{"compound": "tetragonal Cu₂GeMgSe₄", "space_group": "I4̄2m, #121", "system": "(110) surface plane, outermost layer MgGeSe₂, subsurface Se, from the bulk band edges", "method": "r2SCAN meta-GGA", "ionization energy [eV]": 5.3}
{"compound": "triclinic NiO₈P₂SrZn", "space_group": "P1̄, #2", "system": "(001) surface plane, outermost layer Sr, subsurface O, from the bulk band edges", "method": "r2SCAN+U", "ionization energy [eV]": 5.3}
{"compound": "Mo(S₁₋ₓSeₓ)₂ (x = 0.6285)", "space_group": "R3m, #160", "system": "randomly substituted solid solution", "method": "r2SCAN+rVV10", "E_form [eV/atom]": -0.8}
{"compound": "orthorhombic Ba₄CCaCu₂O₉", "space_group": "Amm2, #38", "system": "neutral missing O atom (V_{O}), Wyckoff position 2a at (0, 0, 0.53), O-rich limit", "method": "r2SCAN meta-GGA", "remark": "Its Cu is formally divalent, but has no moment here. Opposed spins weren't tried, and may lie lower and have a far wider gap, so this state and its values may be false", "formation energy of the unrelaxed defect [eV]": 3.88, "change in total magnetic moment [Bohr magnetons]": 0.0}
{"compound": "tetragonal Ba₃O₆Y₂", "space_group": "I4/mmm, #139", "system": "(103) surface plane, outermost layer Ba, subsurface 2 O", "method": "r2SCAN meta-GGA", "calculated Eg,surf [eV]": 2.00}
{"compound": "C7H9Cl4Hg2NO", "space_group": "P-1", "system": "(100) surface, ending in H over Cl, O, H, Cl, C, H and HgC3H3", "method": "r2SCAN+rVV10", "surface energy per unit area [J m⁻²]": 0.2}
{"compound": "tetragonal Ag₂AuY₃", "space_group": "P4/mmm, #123", "system": "(100) surface plane, outermost layer a half layer of Y, subsurface Ag₂Au", "method": "r2SCAN meta-GGA", "surface energy per unit area [J m⁻²]": 1.3}
{"compound": "Zr3TiO8", "space_group": "I-42m", "system": "O vacancy, site 8i at 0.21 0.21 0.16, in the growth that favours it most", "method": "r2SCAN with HSE06 band edges", "remark": "further charges may be stable", "formation energy at the VBM for charge state +2 [eV]": -5.97, "formation energy at the VBM for charge state +1 [eV]": -1.92, "formation energy at the VBM for charge state 0 [eV]": 2.11}
{"compound": "Ag2ZnSiSe4", "space_group": "I-4", "system": "(110) surface, ending in half a plane of AgZn over Se, from the bulk band edges", "method": "r2SCAN meta-GGA", "electron affinity [eV]": 4.3}
{"compound": "monoclinic PtSe₄Te", "space_group": "C2/m, #12", "system": "Al at the Te position (Al_{Te}), under the most favorable growth conditions for the defect", "method": "r2SCAN+rVV10 with HSE06 band edges", "remark": "Its formation energy is below zero at every Fermi level, so either the crystal takes up this defect in bulk, or a competing phase that would limit it isn't listed", "midgap formation energy [eV]": -0.41}
{"compound": "triclinic O₈P₂SnSrZn", "space_group": "P1̄, #2", "system": "F at the O position (F_{O}), Wyckoff position 2i (0.17, 0.49, 0.39)", "method": "HSE06 hybrid DFT", "(1-/1+) CTL above the VBM [eV]": 3.10, "(1-/1+) CTL below the CBM [eV]": 1.43}
{"compound": "tetragonal As₂Cu₂Sr", "space_group": "I4/mmm, #139", "system": "(103) surface plane, outermost layer Cu, subsurface As", "method": "r2SCAN meta-GGA", "out-of-plane displacement of outer copper atoms (positive away from the slab centre) [Å]": -0.46}
{"compound": "6H-ZnS", "space_group": "P63mc", "system": "O on S's site, site 2a at 0 0 0.13, in the growth that favours it most", "method": "r2SCAN with HSE06 band edges", "midgap formation energy [eV]": 0.62}
{"compound": "popovite (As₂Cu₅O₁₀)", "system": "(001) surface plane, outermost layer Cu, subsurface O, from the bulk band edges", "method": "r2SCAN meta-GGA", "electron affinity [eV]": 5.5}
{"compound": "orthorhombic BaZnF₄ (barium zinc fluoride)", "space_group": "Cmc2₁, #36", "experimental value": "volume 14.79 Å³/atom (10 K, diffraction)", "method": "r2SCAN meta-GGA", "atomic volume [Å³/atom]": 15}
{"compound": "monoclinic FInO₃Te", "space_group": "P2₁/c, #14", "method": "r2SCAN+rVV10", "energy of exfoliation [meV Å⁻²]": 24.9, "energy per atom required to isolate a layer from the bulk [meV atom⁻¹]": 44, "monolayer ionization potential [eV]": 6.97}
{"compound": "monoclinic FeMo₂S₄", "space_group": "C2/c, #15", "system": "(101̄) surface plane, outermost layer 2 S, subsurface S, from the bulk band edges", "method": "r2SCAN meta-GGA", "ionization energy [eV]": 4.8}
{"compound": "β-bismuth trioxide", "system": "interstitial Li atom (Liᵢ)", "method": "HSE06 hybrid DFT", "(0/1+) CTL above the VBM [eV]": 2.68, "(0/1+) CTL below the CBM [eV]": 0.00}
{"compound": "stannite AZTS", "system": "(001) surface plane, outermost layer a half layer of Ag, subsurface 2 S", "method": "r2SCAN meta-GGA", "out-of-plane displacement of outer silver atoms (positive away from the slab centre) [Å]": -1.15}
{"compound": "monoclinic F₂NiS₆", "space_group": "C2/m, #12", "system": "(010) surface plane, outermost layer F, subsurface 2 S, from the bulk band edges", "method": "HSE06 hybrid DFT", "electron affinity [eV]": 4.2}
{"compound": "monoclinic In₄SeTe₃", "space_group": "P2/c, #13", "system": "(010) surface plane, outermost layer In₂TeSe, subsurface In₂Te₂", "method": "r2SCAN+rVV10", "average surface stress (fxx + fyy)/2 (positive in tension) [N/m]": 0.7}
{"compound": "rhombohedral O₈PbRb₂Se₂", "space_group": "R3̄m, #166", "system": "(011̄2) surface plane, outermost layer O, subsurface Rb, from the bulk band edges", "method": "r2SCAN meta-GGA", "electron affinity [eV]": 2.2}
{"compound": "Cu₂Cd₀.₇Zn₀.₃GeTe₄", "space_group": "I4̄2m, #121", "system": "randomly substituted solid solution", "method": "r2SCAN+rVV10", "atomic volume [Å³/atom]": 28}
{"compound": "tetragonal Cd₄MgTe₅", "space_group": "I4̄m2, #119", "system": "Al at the Mg position (Al_{Mg})", "method": "r2SCAN+rVV10 with HSE06 band edges", "(0/1+) CTL above the VBM [eV]": 1.84, "(0/1+) CTL below the CBM [eV]": 0.02}
{"compound": "orthorhombic InLiMg₂Se₄", "space_group": "Pmn2₁, #31", "system": "Sn at the In position (Sn_{In})", "method": "r2SCAN+rVV10 with HSE06 band edges", "free-to-bound emission linewidth at 300 K (hole capture in charge state 0) [eV]": 0.40}
{"compound": "tetragonal BaBiFMg", "space_group": "P4/nmm, #129", "system": "missing Bi atom (V_{Bi})", "method": "HSE06 hybrid DFT", "(1+/2+) CTL above the VBM [eV]": 0.06, "(1+/2+) CTL below the CBM [eV]": 1.44, "(0/1+) CTL above the VBM [eV]": 1.18, "(0/1+) CTL below the CBM [eV]": 0.32}
{"compound": "Nb7Co6", "space_group": "R-3m", "system": "(0001) surface, ending in 3 Co over Nb", "method": "r2SCAN meta-GGA", "vacuum work function [eV]": 4.6}
{"compound": "θ-Al2O3", "space_group": "C2/m", "system": "Mg on Al's site next to N on O's site", "method": "r2SCAN meta-GGA", "remark": "Mg_Al–N_O(+3) has rearranged away from the named sites; the host may rearrange around Mg_Al–N_O(+3)", "(2+/3+) CTL above the VBM [eV]": -0.33}
{"compound": "half-Heusler AsCoTi", "system": "(111) surface plane, outermost layer Ti, subsurface Co, from the bulk band edges", "method": "r2SCAN meta-GGA", "electron affinity [eV]": 2.7}
{"compound": "triclinic Ga₂O₁₄P₄Sr", "space_group": "P1̄, #2", "system": "(112) surface plane, outermost layer O, subsurface a half layer of O and O", "method": "r2SCAN meta-GGA", "occupied surface-state energy relative to the VBM [eV]": 1.15, "energy separation of unfilled surface states below the conduction-band bottom [eV]": 0.43, "average surface stress (fxx + fyy)/2 (positive in tension) [N/m]": 1.7}
{"compound": "rhombohedral CdMgSSe", "space_group": "R3m, #160", "system": "(112̄0) surface plane, outermost layer CdMgSSe, subsurface CdMgSSe, from the bulk band edges", "method": "HSE06 hybrid DFT", "electron affinity [eV]": 3.9}
{"compound": "CaF2", "space_group": "Fm-3m", "system": "vacancy of Ca next to a vacancy of Ca", "method": "HSE06 hybrid DFT", "remark": "the host may rearrange around v_Ca–v_Ca(0); another spin is within 0.1 eV", "total spin moment for q = 0 [Bohr magnetons]": 0}